Task: estimate the DFT (LDA) result for cadmium telluride (CdTe) ((001) in-plane biaxial strain of -1%) (remark: without LO-TO splitting).
Answer: highest-frequency Γ mode without LO–TO splitting 152 cm⁻¹
As measured, unstrained CdTe (F-43m) has a highest zone-centre phonon of 141 cm⁻¹ (Raman scattering).